Simulation summary

compound  space group  system  theory  result  observed
Ta$_4$Fe$_5$Si$_3$  Amm2  -  DFT-PBE  net magnetic moment μ 0.2 Bohr magnetons per atom  -
indium monoantimonide  P$\bar{3}$m1  -  r2SCAN+rVV10  V/N 35 Å³/atom  InSb (F-43m): volume = 33.85 Å³/atom (diffraction)
Cr$_2$VO$_6$  C2/m  -  hybrid DFT (HSE06)  E$_g$ (HSE06) 0.60 eV  -
CsPaSe$_3$  Pm$\bar{3}$m  element: Cs  PET-MAD, harmonic (on a structure that the potential relaxed and DFT didn't)  wavenumber of the lowest-lying q = 0 optical phonon computed with an ML potential (negative for an unstable mode) 64 cm-1; ML-potential frequency of the top Gamma-point phonon excluding the LO shift 167 cm-1; lowest phonon frequency at cell-doubling wavevectors from a machine-learning potential (negative if imaginary) 25 cm-1; MLIP minimum phonon frequency ω$_{min}$ (negative if imaginary, otherwise 0) 0 cm-1; upper limit of the phonon spectrum predicted by an ML potential 250 cm-1; ⟨ω$_{ph}$⟩ (ML potential) 95 cm-1  -
Tl$_6$PbI$_{10}$  P$\bar{3}$1c  -  r2SCAN+rVV10  formation energy -0.7 eV per atom  -
RbNaGd$_2$O$_4$  Cmcm  -  DFT-PBE  ρ$_{calc}$ 6.02 g/cc; cohesive energy per atom 5.26 eV per atom  -
CsCo$_2$Bi$_2$  I4/mmm  double counting: fixed, kelvin: 600  PBEsol+DMFT at 600 K with a fixed double counting, paramagnetic  band gap of the paramagnetic state from DMFT 0.0 eV; DMFT mass enhancement 3.0; DMFT Sommerfeld coefficient per mole of formula units 53.0 mJ/(mol K²); maximum persistent local magnetic moment along one axis in the paramagnetic state (DMFT) 1.0 Bohr magnetons; largest instantaneous local magnetic moment along one axis from DMFT 1.66 Bohr magnetons  -
AuIn$_3$Sb$_2$Te$_2$  P$\bar{4}$m2  -  r2SCAN+rVV10  net magnetic moment μ 0.0 Bohr magnetons per atom  -